DFT results

We ran rVV10 on orthorhombic CTe2 in Pbcn (at 1.5 GPa) and found that its average volume per atom is 30.0 A^3/atom.
We ran r²SCAN on trigonal Cd5MgTe6 in P3m1 and found that its average volume per atom is 35.1 A^3/atom.
We ran PBEsol on Fe2Pd8Ga in C2/m and found that its average volume per atom is 14.1 A^3/atom.
We ran TM on tetragonal SnPb2SiSb4 in I-4 (at 3 GPa) and found that its average volume per atom is 25.8 A^3/atom.
When monoclinic Nb2PdS6 in C2/m (+2.4% biaxial strain in the (010) plane) is calculated with rVV10, the average volume per atom is 20.8 A^3/atom.
When tetragonal BiBaSe2F in P4/nmm (+1.5% uniaxial strain along [110]) is calculated with r²SCAN, the average volume per atom is 27.5 A^3/atom.
When tetragonal Sn2Co4CuMn in P4/mmm (-0.75% biaxial strain in the (001) plane) is calculated with HSE06 (remark: doubtful: the cell isn't fully relaxed), the average volume per atom is 14.7 A^3/atom.
We ran LDA on antifluorite Mg2Ge in Fm-3m and found that its average volume per atom is 20.7 A^3/atom.
We ran MACE-MPA-0 (machine-learned potential) on Cu4Hg2SnGeS8 in Amm2 and found that its average volume per atom is 21.2 A^3/atom.
We ran LDA on monoclinic VAlO3 in C2/m (spins parallel) and found that its average volume per atom is 9.2 A^3/atom.
In the lab, Sn2Pt (Fm-3m) shows a volume of 22.25 Å³/atom (diffraction). When tetragonal Sn2Pt in I4/mcm is calculated with MACE-MPA-0 (machine-learned potential), the average volume per atom is 21.6 A^3/atom.
We ran r²SCAN+rVV10 on VTaCSe2 in P3m1 and found that its average volume per atom is 16.1 A^3/atom.